Simulation summary

When calcium ferrite-type SrIn2O4 is calculated with DFT-r2SCAN, the formation energy is -2.2 eV per atom.

In the lab, CdSiAs2 (I-42d) shows a formation enthalpy of -74.5 kJ/mol. When chalcopyrite CdSiAs2 is calculated with revTPSS, the formation energy is -0.1 eV per atom.

In experiments on GdRh (Pm-3m), the volume is 20.27 Å³/atom (diffraction). We ran BLYP on cubic GdRh (space group Pm-3m) and found that its volume is 22 Å³ per atom.

When Ba6SbB3S12 (space group P21/c) (on the r2SCAN+rVV10 structure) is calculated with B3LYP (remark: it relaxed far from the starting structure), the calculated band gap is 3.8 eV.

When Ti3AlC2 (space group P63/mmc) is calculated with DFT-r2SCAN, the formation energy is -0.9 eV per atom.

In the lab, Y2C (R-3m) shows a = 3.625, c = 17.964 Å (diffraction). When Y2C electride (space group R-3m) is calculated with SCAN, the lattice constant a is 3.614 Å and the lattice constant c is 18.365 Å.

As measured, PdAu3 (alloy, Fm-3m) has a formation enthalpy of -32 kJ/mol (298 K, direct reaction calorimetry). We ran AM05 on L12 PdAu3 and found that its formation energy is -0.1 eV per atom.

In experiments on BiSeI (Pnma), the volume is 32.34 Å³/atom (293 K, diffraction). When orthorhombic BiSeI (space group Pnma) is calculated with vdW-DF2, the volume is 39 Å³ per atom.